Computed values

## orthorhombic WMoSe4 [Pmmn], Bi incorporated on the Se sublattice (Bi_Se) (next to 2 Mo and 1 W), 6.25% Bi
r2SCANh results
remark: doubtful: the k-mesh, or the interpolation on it, may be too coarse
calculated largest Eg near the Fermi energy: 1.074 eV
net spin magnetisation per cell: 0.004 μB
largest atomic spin magnetic moment: 0.006 μB
expt.: Mo0.5W0.5Se2 (monolayer, P63/mmc): optical gap = 1.57 eV (monolayer, 300 K, photoluminescence)

## monoclinic MgCdCaO3 [C2/m]
DFT-r2SCAN results
mean electronic dielectric constant ε∞: 3.573
static refractive index n(0) averaged over directions: 1.890